DFT results

[DFT (PBEsol)] rhombohedral BaTiO3, biaxially strained by +2% in the (0001) plane: calculated lowest direct band-gap energy E_dir = 3.182 eV [expt.: unstrained BaTiO3 (tetragonal, P4mm): smallest direct gap 3.13 eV (single crystal, 298 K, from k^2 extrapolation, optical absorption edge)]
[MACE-MPA-0 (machine-learned potential)] alpha-Li3N: volume = 10.9 Å³ per atom [expt.: volume 11.36 Å³/atom (diffraction)]
[DFT (PBEsol)] In3AlSb4 (R3m, rhombohedral), biaxially strained by +1.5% in the (0001) plane: strain perpendicular to the (0001) plane = -0.895 %
[MACE-MPA-0 (machine-learned potential)] TeSeMoO9 (Amm2, orthorhombic): frequency of the lowest Γ-point optical mode (negative values denote imaginary frequencies) = -344.9 1/cm